Calculated properties

- cubic Li2AuSn (space group F-43m): GGA-PBEsol cell volume per atom 16.7 A^3/atom; vs lab value: volume = 16.68 Å³/atom (diffraction)
- Cs3KF4 (space group Pm-3m): PBE+D3(BJ) (remark: doubtful: the cell and its end members may not have kept one structure) ΔH_mix relative to CsF (Fm-3m) and KF (Fm-3m) 39.82 meV/atom